Simulation summary

compound, symmetry, case, experiment, theory, remark, result
ordered GaAs0.75Sb0.25, Cm, ε_biax = +1.5% in the (001) plane, -, PET-OMat-S (machine-learned potential), -, strain energy E_s 3.700 meV/atom; average in-plane stress (σ_xx + σ_yy)/2 (tensile > 0) 1.525 GPa
tantala, Cmmm, -, "Ta2O5 (phase not stated): electronic permittivity 4.84 (refractive index squared), refractive index 2.28 (at 400 nm)", revPBE, -, softest optical mode frequency at q = 0 (negative if unstable) -89.10 1/cm; ε_∞ (isotropic average) 5.343; long-wavelength index of refraction (isotropic average) 2.312
Cu2NiCo, P4mm, "-3.6% biaxial strain in (001), no Poisson relaxation", -, DFT-LDA, -, net spin moment 0.4 μB per atom
CdCl2-type cobalt(II) chloride, -, "+1.6% strain along [11-20], no Poisson relaxation", "unstrained CoCl2 (R-3m): optical gap 3.35 eV (single crystal, charge-transfer absorption edge)", LDA+U, -, theoretical band gap 2.8 eV
Ga3AlN3Sb, P3m1, -, -, MACE-MPA-0 (machine-learned potential), -, arithmetic mean of the Voigt and Reuss shear moduli 31.33 GPa; polycrystalline Young's modulus (Hill) 82.06 GPa; single-crystal elastic constant C11 180.6 GPa; single-crystal elastic constant C12 76.86 GPa; single-crystal elastic constant C13 10.40 GPa; single-crystal elastic constant C33 123.2 GPa
NbVO4, P-421m, -, -, DFT (PBE), -, net spin moment 0.3 μB per atom
Hf4Co7Ge6, Im-3m, +1.5% biaxial strain in the (110) plane, -, DFT (PBE), -, mass per unit volume 10.55 g/cm3; mean NN distance 2.506 angstrom; shortest center-to-vertex distance in the Ge coordination polyhedron 2.405 angstrom; longest Ge bond length in the first coordination shell 2.539 angstrom
Al3B5N4As4, Cm, -, -, PET-MAD-S 1.6 (machine-learned potential), -, enthalpy of formation -0.3 eV per atom
MgSn2O3, P4/nmm, -, -, DFT-LDA, -, theoretical band gap 1.0 eV
Al2In3BN6, P31m, +0.5% uniaxial deformation along [0001], -, PBE0@PBE, -, theoretical band gap 2.4 eV
chromium, Im-3m, -, volume 11.99 Å³/atom (diffraction), DFT (PBEsol), -, atomic volume 11 Å³ per atom
AlGaInN3, Imm2, ε_biax = +3.6% in the (001) plane, -, PET-OMat-S (machine-learned potential), -, atomic volume 13 Å³ per atom
copper aluminum ditelluride, P3m1, ε_biax = -1% in the (0001) plane, unstrained CuAlTe2 (I-42d): band gap 2.06 eV, DFT-LDA, -, theoretical band gap 0.0 eV
Ca2SrSnF8, P4mm, -, -, PBE+D3(BJ), -, mass per unit volume 3.928 g/cm3; mean NN distance 2.246 angstrom; length of lattice vector a 4.403 angstrom; lattice constant c 9.564 angstrom; avg. NN distance at the Sr site (5 neighbors) 2.332 angstrom
MoReO6, P6/mmm, ε_biax = +3% in the (10-10) plane, -, DFT (PBEsol), doubtful, average DOS within approximately ±0.4 eV of the Fermi level 0.246 states/eV per atom; strain energy E_s 35.47 meV/atom
Co5Pd, P-6m2, ε_biax = -1.2% in the (11-20) plane, -, DFT (PBE), -, atomic volume 12 Å³ per atom
ordered Zr0.5Ti0.5Si, Pmn21, -, -, r2SCAN meta-GGA, -, atomic volume 16 Å³ per atom
CuAu2Zr6, C2/m, -, -, DFT (PBE), -, shortest center-to-vertex distance in the Zr coordination polyhedron 2.936 angstrom; longest Zr bond length in the first coordination shell 3.319 angstrom
Ta2NiS4, -, "freestanding sheet, using the LiTa2S4 cell parameters", -, PBE+SOC, -, workfunction 5.6 eV
CsCl-type FeV, -, ε_biax = -1% in the (001) plane, "unstrained FeV (CsCl type, ordered, Pm-3m): ordered moment 1.14 μB (for Fe, approximate, derived from sublattice moments of 80% ordered sample)", DFT-LDA, -, average DOS within approximately ±0.2 eV of the Fermi level 1.507 states/eV per atom; ⟨v_F⟩ 2.562 10⁵ m/s; degree of spin polarisation around E_F 56.52 %; maximum local spin moment 0.716 μB
carbon, Cmcm, -, "C (diamond, Fd-3m): electronic permittivity 5.66, refractive index 2.417 (average index)", r²SCAN+D3(BJ)-ATM, -, ε_∞ (isotropic average) 5.472; long-wavelength index of refraction (isotropic average) 2.339
MnCr2O4, I41md, -, -, DFT (PBE), -, maximum local spin moment 3.728 μB
Ga2ZnSiO6, P4/mmm, using the ZnIn2SiO6 cell parameters, -, DFT (PBEsol), -, average DOS within approximately ±0.2 eV of the Fermi level 0.444 states/eV per atom
SrKCO3F, P-6m2, ε_biax = +3% in the (11-20) plane, -, DFT (PBE), without LO-TO splitting, highest optical phonon frequency at Γ 1404 1/cm